crystal & space group & case & functional & calculated electronic band gap [eV] & experiment \\
\hline
delta-AuSn & P6$_3$/mmc, No. 194 & +1% uniaxial strain along [0001] & r2SCAN & 0.0 & unstrained AuSn (B8_1, P63/mmc): band gap 0 eV (a metal, no gap) \\
trigonal SnGeSi$_4$ & P3m1, No. 156 & - & HSE06 & 0.7 & - \\
tetragonal CsLiMgTe$_2$ & I$\bar{4}$m2, No. 119 & - & r2SCAN & 2.9 & - \\
pyrite-type palladium diselenide & - & - & SG4 & 0.0 & PdSe2 (layered pentagonal, Pbca): band gap 0.5 eV (optical transmission and reflection) \\
TiNbCu3Al & Amm2 & on the lattice of TiNbRu3Al & HSE12s & 0.0 & - \\
Hf4Ta4SiGe3 & Amm2 & - & HSE03 & 0.0 & - \\
hexagonal WPtCu & P$\bar{6}$m2, No. 187 & - & HSE06 & 0.0 & - \\
monoclinic lead niobate (PbNb$_2$O$_6$) & C2/m, No. 12 & - & PBE0+SOC & 4.3 & - \\